With PET-OMat-S+D3(BJ) (machine-learned potential), we obtain for trigonal In3Ga2AlP6 (P3m1, no. 156) a frequency of the lowest Γ-point optical mode (negative values denote imaginary frequencies) of 36.17 1/cm.
Calculations on orthorhombic ZrNbSiGe (Pmm2, no. 25) (under 3 GPa) with MACE-MPA-0 (machine-learned potential) yield an atomic volume of 17.1 Å³/atom.
Calculations on rhombohedral ordered In0.5Ga1.5O3 (R3, no. 146) (uniaxially strained by -1.2% along [0001]) with PBE+D3(BJ) yield a calculated smallest valence-to-conduction band gap at the same k-point of 1.992 eV. In the lab, In0.5Ga1.5O3 (alloy, monoclinic beta-Ga2O3 type (dominant), C2/m) shows a band gap of 4.55 eV (film).
With PBEsol, we obtain for trigonal ZrSnSSe3 (P3m1, no. 156) (-2.4% equibiaxial strain in (0001)) an average electron effective mass of 0.39 m_0.
With PBE, we obtain for WMoCo6 (P-6m2) a total magnetic moment per atom of 0.23 μ_B/atom.
With optB86b-vdW, we obtain for monoclinic HfGeSi4N8 (Pm, no. 6) (+2.4% biaxial (001) strain at constant perpendicular cell length) a calculated electronic band gap of 2.84 eV.
With PET-OMat-S (machine-learned potential), we obtain for tetragonal tantalum digermanide (TaGe2) (I4/mmm, no. 139) (ε = +3% along [100], all other strain components zero) (remark: without LO-TO splitting) a maximum zone-center phonon frequency (no LO-TO splitting) of 204 1/cm.
With GFN1-xTB (tight binding), we obtain for tetragonal GaAl2As3 (I-4m2, no. 119) (uniaxially strained by +2% along [001]) a frequency of the lowest Γ-point optical mode (negative values denote imaginary frequencies) of 58.54 1/cm.
Calculations on NiCu (P-6m2) with LDA yield a DOS(EF) of 0.729 states/eV per atom.
With PBE, we obtain for orthorhombic TiVGe2 (Pmm2, no. 25) a longest Ti bond length in the first coordination shell of 2.946 angstrom.
With PBEsol, we obtain for monoclinic HfTiN2O (Cm, no. 8) (shear strain of +2.25% between the [100] and [010] directions) (remark: doubtful: the cells may differ in a second way, such as a distortion that only some of them made, so their differences needn't come from the stated change) a direction-averaged hole mass mh (harmonic mean) of 0.843 m_0 and an energy relative to the unstrained structure of 1.075 meV per atom.
With PBE, we obtain for awaruite (Ni3Fe) (in the unit cell of Ni3Al) a DOS near EF (about ±0.2 eV) of 0.740 states/eV per atom, a spin polarisation in the vicinity of the Fermi level of -58.02 % and a maximum site-projected spin moment of 2.858 Bohr magnetons. As measured, unstrained Ni3Fe (Cu3Au type (L1_2), Pm-3m) has an ordered moment of 2.97 μB (for Fe, 298 K, neutron diffraction and magnetization).
With LDA, we obtain for rhombohedral ordered Ga0.75Al0.25Sb (R3m, no. 160) (shear strain of +2.25% between the [0001] and [1-100] directions) an energy relative to the unstrained structure of 1.284 meV per atom and a shear stress component of 0.655 GPa.
Calculations on cubic indium suboxide (In2O) (Pn-3m, no. 224) with r2SCAN+D3(BJ) yield a DOS near EF (about ±0.2 eV) of 0.413 states/eV per atom.
With PBEsol, we obtain for tetragonal Ca2TiZrO6 (P4/mcc, no. 124) (remark: doubtful) a direction-averaged hole mass mh (harmonic mean) of 0.733 m_0.
With PBEsol, we obtain for MoCu5 (R-3c) (+3% biaxial strain in the (0001) plane) a DOS near EF (about ±0.4 eV) of 0.802 states/eV per atom, an energy relative to the unstrained structure of 22.38 meV per atom and an average in-plane stress (tensile positive) of 8.840 GPa.
With PBEsol, we obtain for a freestanding sheet of Sc2SeTe2 an average distance from each atom to its closest neighbor of 2.809 angstrom, a thickness t measured between outermost atomic centres of 6.619 angstrom, a lattice constant a of 3.950 angstrom and an average nearest-neighbor distance at the 6-coordinate Sc site of 2.817 angstrom.
Calculations on TiVGa5 (Pmc21) with PET-OMAD-S (machine-learned potential) yield a shear modulus (VRH average) of 66.20 GPa, a VRH Young's modulus of 163.8 GPa, an isotropic Poisson ratio (VRH) of 0.238, a polycrystalline longitudinal sound velocity of 5.287 km/s, a shear sound speed (polycrystalline) of 3.102 km/s and a Debye temperature derived from elastic moduli of 411.2 K.
Calculations on tetragonal RuNbN2 (P4/mmm, no. 123) with SevenNet-l3i5 (machine-learned potential) yield an atomic volume of 10.7 Å³/atom.
With PET-OMat-S (machine-learned potential), we obtain for PtHg2 (Fm-3m) a shear modulus (VRH average) of 15.27 GPa, a VRH Young's modulus of 43.17 GPa, an elastic stiffness coefficient c11 of 101.7 GPa, an elastic stiffness coefficient c12 of 73.70 GPa and an elastic stiffness coefficient c44 of 16.19 GPa.
With PBEsol, we obtain for tetragonal In2S2Te (I4/mmm, no. 139) a DOS near EF (about ±0.2 eV) of 0.765 states/eV per atom.
With AM05, we obtain for orthorhombic Mo3Fe3Sn2 (Amm2, no. 38) a total magnetic moment per atom of 0.88 μ_B/atom.
Calculations on tetragonal IrRhAl2 (P4/mmm, no. 123) (-1% equibiaxial strain in (001)) with PET-OMat-S (machine-learned potential) (remark: without LO-TO splitting) yield a maximum zone-center phonon frequency (no LO-TO splitting) of 415 1/cm.
With r²SCAN, we obtain for ZrSiO4 (F-43m) a heat of formation of -3.25 eV atom⁻¹. Experimentally, ZrSiO4 (phase not stated) has a formation enthalpy of -2034.7 kJ/mol (298 K).